| Compound | Symmetry | Case | observed | Functional | Remark | Result |
|---|---|---|---|---|---|---|
| monoclinic Na2GeSe3 | P21/c, #14 | - | band gap = 2.6 eV (absorption edge in optical transmission) | HISS | - | calculated widest gap near the Fermi level 3.161 eV; calculated gap between filled and empty levels 3.161 eV |
| tetragonal ZnBeSi2As4 | I-4, #82 | indium replacing zinc, 1 in 4 | - | LMBJ | - | calculated widest gap near the Fermi level 1.702 eV; calculated gap between filled and empty levels 0.000 eV |
| tetragonal CuNa2CsS2 | I4mm, #107 | - | - | GGA-PBEsol | - | calculated widest gap near the Fermi level 1.990 eV; calculated gap between filled and empty levels 1.990 eV |
| orthorhombic Hg3CdS4 | Pmn21, #31 | zinc replacing cadmium, 1 in 4 | - | HSE06 | - | calculated widest gap near the Fermi level 0.914 eV; calculated gap between filled and empty levels 0.914 eV |
| MgSnP2O8 | C2/m | - | - | HSE12s | - | calculated widest gap near the Fermi level 5.458 eV; calculated gap between filled and empty levels 5.458 eV |
| monoclinic Al2GaIn3As6 | Cm, #8 | lead replacing indium (site 2 of 3), 1 in 9 | - | r2SCAN+SOC | - | calculated widest gap near the Fermi level 0.422 eV; calculated gap between filled and empty levels 0.000 eV |
| monoclinic YNbO4 (yttrium niobate) | P2/c, #13 | tantalum replacing niobium, 1 in 4 | undoped YNbO4 (monoclinic fergusonite, C2/c): band gap = 4.56 eV (powder, 300 K, diffuse reflectance) | LDA | - | calculated widest gap near the Fermi level 3.443 eV; calculated gap between filled and empty levels 3.443 eV |
| trigonal Al2GaPAs2 | P3m1, #156 | antimony replacing phosphorus (next to 1 Al and 3 Ga), 1 in 8 | - | r²SCAN | - | calculated widest gap near the Fermi level 1.431 eV; calculated gap between filled and empty levels 1.431 eV |
| monoclinic hafnium oxide | - | bromine replacing oxygen (3-fold site), 1 in 16 | undoped HfO2 (monoclinic, P21/c): band gap = 5.7 eV | r2SCANh | - | calculated widest gap near the Fermi level 3.493 eV; calculated gap between filled and empty levels 1.172 eV; net spin moment of the cell 1 μB; largest spin moment on one atom 0.196 μB |
| tetragonal Al2Ga3As5 | I-4m2, #119 | silicon replacing gallium (site 2 of 2), 1 in 9 | Al0.40Ga0.60As (alloy, F-43m): band gap = 1.92 eV (film, 296 K, band-edge photoluminescence peak energy, composition by AES) | HSE06 | - | calculated widest gap near the Fermi level 1.718 eV; calculated gap between filled and empty levels 0.000 eV |
| tetragonal Ag4Br3I | I-42m, #121 | neutral iodine vacancy, 32-atom cell | undoped AgBr0.75I0.25 (alloy, Fm-3m): band gap = 2.45 eV (4.2 K, analysis of the indirect optical absorption edge) | RS-DDH | doubtful: the cell, or its vacuum, may be too small for this result | calculated widest gap near the Fermi level 1.371 eV |
| trigonal CeLi2N2 | P-3m1, #164 | carbon replacing nitrogen, 1 in 12 | - | DD-r2SCANH | - | calculated widest gap near the Fermi level 1.482 eV; calculated gap between filled and empty levels 0.000 eV; net spin moment of the cell 1 μB; largest spin moment on one atom 0.305 μB |
| monoclinic Cd7MgSe3Te5 | Cm, #8 | antimony replacing selenium (site 1 of 2), 1 in 6 | - | HSE06 | - | calculated widest gap near the Fermi level 1.093 eV; calculated gap between filled and empty levels 0.000 eV |
| tetragonal AlHg2LiSe4 | I-4, #82 | silver replacing mercury (site 1 of 2), 1 in 10 | - | WC | - | calculated widest gap near the Fermi level 1.001 eV; calculated gap between filled and empty levels 0.000 eV |
| monoclinic ZnCdGeO4 | Cm, #8 | neutral interstitial fluorine, 28-atom cell | - | HSE06 | - | calculated widest gap near the Fermi level 2.082 eV; calculated gap between filled and empty levels 0.310 eV; net spin moment of the cell 1 μB; largest spin moment on one atom 0.211 μB |
| monoclinic lanthanum tantalate | - | potassium replacing lanthanum, 1 in 4 | - | HSE06 | doubtful: a hybrid seldom loses a moment, so this one has probably kept a false state from its start | calculated widest gap near the Fermi level 2.427 eV; calculated gap between filled and empty levels 2.427 eV; net spin moment of the cell 0.000 μB; largest spin moment on one atom 0.693 μB |